Crystal & Symmetry & System & experiment & Theory & Theoretical direct band gap [eV] \\
\hline
rubidium hexafluoroarsenate (RbAsF$_{6}$) & R$\bar{3}$, no. 148 & (11$\bar{2}$0) face, thickness t = 11.4 Å & - & LAK & 6.611 \\
low cristobalite (silica) & - & - & SiO2 (P42/mnm): optical gap = 8.75 eV (single crystal, 290 K, optical absorption threshold) & DFT-HSE06 & 7.397 \\
zirconium germanate (ZrGeO$_{4}$) & I4$_{1}$/a, no. 88 & (001) face, thickness t = 7.9 Å & - & HSE06@PBE & 5.842 \\
ordered Hf$_{0.5}$Ti$_{0.5}$O$_{2}$ & Pmma, no. 51 & (100) face, thickness t = 5.8 Å & - & DFT-PBE & 2.552 \\